DFT results

Formula  Symmetry  System  Theory  Remark  Calculated E_gap [eV]  experimental value
monoclinic Sn4S7Se  Cm  two-dimensional crystal, layer number N = 1  PBE+D3(BJ)  -  1.11  -
trigonal Cd2SSe  P3m1  (11-20) face, film thickness 6.3 Å  GLLB-SC  -  3.49  -
rhombohedral LiSbTe2  R-3m  (11-20) face, film thickness 4.3 Å  PBE+D3(BJ)  -  1.22  -
orthorhombic hafnium oxide (HfO2)  Pbca  (001) face, film thickness 5.0 Å  DFT (PBEsol)  -  3.12  bulk HfO2 (amorphous): band gap 5.7 eV (electron energy loss spectroscopy)
Bi2Sb2S3Se3  Cm  -  HSE06+D3(BJ)  -  0.65  -
monoclinic BiSbSe2Te  C2/m  two-dimensional crystal, layer number N = 1  PBE0@PBE  -  1.97  bulk BiSbSe2Te (alloy, R-3m): band gap 0.16 eV (300 K, onset of infrared transmittance)
rhombohedral GeBiSbTe4  R3m  two-dimensional crystal, 2-layer-thick film  optB86b-vdW  doubtful: the gap is so narrow that the bands may be crossed or inverted  0.02  bulk GeBiSbTe4 (trigonal, R-3m): band gap 0.2 eV
BaHCl  -  thin film exposing the (100) face, roughly 9 Å in thickness, outermost Ba sites occupied by Ca  LAK  -  4.49  -
β-LiAl  Fd-3m  (110) surface, 9.0 Å film  r²SCAN+D3(BJ)  -  0.00  bulk LiAl (NaTl type, Fd-3m): band gap 0 eV (metallic, no gap)
NbFeSb half-Heusler  -  -  DFT (PBEsol)  -  0.53  band gap 0.41 eV (room-temperature FTIR reflectance)
cubic barium zirconium titanium oxide (Ba2ZrTiO6)  Fm-3m  -  HSE06+D3(BJ)  -  3.89  Ba2ZrTiO6 (alloy, Pm-3m): band gap 3.3 eV (diffuse reflectance)
TlBiTe2  R-3m  -  DFT (PBE)  -  0.41  -